DFT results

When zinc silver vanadium oxide (ZnAgVO4) (I-4) is calculated with r2SCAN (remark: doubtful), the hole effective mass m_h* harmonically averaged over directions is 2.029 m_e.
We ran HSE06 on Ti2CuAl3 intermetallic (Cmmm) and found that its Debye characteristic temperature from elastic data is 579.7 K.
We ran r2SCAN on MnP-type NiSi (Pnma) (+0.75% uniaxial strain parallel to [010]) and found that its d_max from Ni to its first coordination shell is 2.696 Å and its average Poisson strain is -0.308 %.
We ran PET-OMAD-S (machine-learned potential) on InAl3N2Sb2 (R3m) and found that its elastic modulus C11 is 53.14 GPa, its elastic modulus C12 is 74.53 GPa, its elastic modulus C13 is 61.07 GPa, its elastic modulus C33 is 148.1 GPa and its elastic modulus C44 is 10.64 GPa.
When titanium aluminum oxide (Ti2AlO) (P6_3/mmc) is calculated with WC (remark: doubtful: it includes the strain energy of another functional's geometry), the formation energy from the elements is -1.55 eV atom⁻¹.
We ran PBEsol on Li2CaMgBr4Cl2 (P1) (+2% uniaxial strain along [010], other dimensions held) (remark: without LO-TO splitting) and found that its top zone-centre optical mode is 286 cm⁻¹.
Experimentally, LuO4P (I41/amd) has a formation enthalpy of -1956 kJ/mol (powder, 298.15 K, oxide-melt solution calorimetry). When zircon-type LuO4P (I4_1/amd) is calculated with r²SCAN+rVV10, the formation energy from the elements is -3.32 eV atom⁻¹.
When Rh2In2Sn intermetallic (P-3m1) (-3% biaxial strain parallel to (0001)) is calculated with r2SCAN, the wavenumber of the lowest-lying optical phonon at the Brillouin zone centre (negative if imaginary) is 125.1 cm⁻¹.